Computed values

At the PBE+D3(BJ) level, PtZrS₄ (space group P2/m, monoclinic) shows a volume of 20 Å³ per atom. At the rev-vdW-DF2 level, CoNiO4 (space group Amm2) shows a volume of 9 Å³ per atom. According to DFT-PBEsol, AuHfGe (space group I4/mmm, tetragonal) has a volume of 18 Å³ per atom. According to DFT-PBEsol, In₃Li (space group Pm-3m, cubic) has a volume of 22 Å³ per atom. Experimentally, unstrained Te (P3121) has a volume of 33.99 Å³/atom (diffraction). According to PBE+D4, tellurium-I ((0001)-plane biaxial strain: -1%) has a volume of 32 Å³ per atom. According to DFT-PBEsol, B₁₂GeC₂ (space group Cm, monoclinic) (+2.4% [001] uniaxial strain) has a volume of 8 Å³ per atom. According to PET-OMat-S+D3(BJ) (machine-learned potential), In2TeSe (space group R3m) (at 8 GPa) has a volume of 27 Å³ per atom. Measurements on Ag2O (Pn-3m) find a volume of 17.50 Å³/atom (diffraction). According to vdW-DF, cubic Ag2O (space group Pn-3m) has a volume of 20 Å³ per atom.